DFT results

With PBEsol, we obtain for ordered KBr0.75Cl0.25 (space group Im-3m, No. 229) a volume of 29.4 Å³ per atom.
Calculations on CuAgBr2 (space group R3m) with PBEsol yield a volume of 24.9 Å³ per atom.
Calculations on ordered In0.5Al0.5N (space group P3m1, No. 156) with PET-MAD-S 1.6 (machine-learned potential) yield a volume of 12.9 Å³ per atom.
With optB88-vdW, we obtain for Sn2HfSe6 (space group C2/m, No. 12) a volume of 27.1 Å³ per atom.
Calculations on SnZnP2 (space group Fdd2, No. 43) with rev-vdW-DF2 yield a volume of 23.4 Å³ per atom.
Calculations on GaIn2K (space group F-43m, No. 216) with TPSS yield a volume of 26.6 Å³ per atom.
Calculations on Cu2AgPt (space group Pmm2, No. 25) with PBEsol yield a volume of 13.7 Å³ per atom.
Calculations on ordered PbS0.5Te0.5 (space group R-3m, No. 166) with MACE-MPA-0 (machine-learned potential) yield a volume of 31.3 Å³ per atom.
Calculations on cubic GaAs with SevenNet-l3i5 (machine-learned potential) yield a volume of 23.8 Å³ per atom. In experiments on it, the volume is 22.59 Å³/atom (diffraction).
Calculations on PdCs2I2Br4 (space group I4/mmm, No. 139) with LDA yield a volume of 32.0 Å³ per atom. As measured, PdCs2I2Br4 (I4/mmm) has a volume of 36.38 Å³/atom (diffraction).
With PBE, we obtain for C54 TiSi2 a volume of 14.2 Å³ per atom. Experimentally, TiSi2 (Fddd) has a volume of 14.14 Å³/atom (diffraction).
Calculations on Sn3S2Se4 (space group Cm, No. 8) with PBE+D3(BJ) yield a volume of 24.6 Å³ per atom.
With r2SCAN, we obtain for Ta2O5 (space group Pbam) a volume of 17.3 Å³ per atom. In experiments on Ta2O5 (Pmmm), the volume is 12.73 Å³/atom (diffraction).
With PBEsol, we obtain for Rh (space group Fm-3m) a volume of 13.6 Å³ per atom. Experiment gives it a volume of 13.75 Å³/atom (diffraction).
With MACE-MPA-0 (machine-learned potential), we obtain for hcp Co (space group P63/mmc, No. 194) a volume of 10.9 Å³ per atom. As measured, Co (P63/mmc) has a volume of 11.07 Å³/atom (diffraction).
With PBEsol, we obtain for Ni2YB2C (space group I4/mmm, No. 139) a volume of 10.6 Å³ per atom.
Calculations on Se3S5 (space group I4/mmm) with PET-OMat-S (machine-learned potential) yield a volume of 19.3 Å³ per atom.
Calculations on Zn4Li4AsP3 (space group P-43m, No. 215) with SCAN yield a volume of 15.8 Å³ per atom.
Calculations on AlGaO3 (space group Cm, No. 8) with PBE yield a volume of 10.3 Å³ per atom.
Calculations on Al4As3P (space group P-43m) with PBEsol yield a volume of 22.3 Å³ per atom.
With PET-MAD-S 1.6 (machine-learned potential), we obtain for TiZrHfN3 (space group Imm2, No. 44) a volume of 11.2 Å³ per atom.
Calculations on Ag3Zn (space group P63/mmc, No. 194) with r2SCAN yield a volume of 16.5 Å³ per atom.
With PBE, we obtain for spinel Al2ZnS4 a volume of 18.4 Å³ per atom. As measured, it has a volume of 17.88 Å³/atom (diffraction).
Calculations on MgZnGe2O6 (space group R3) with r2SCAN yield a volume of 9.8 Å³ per atom.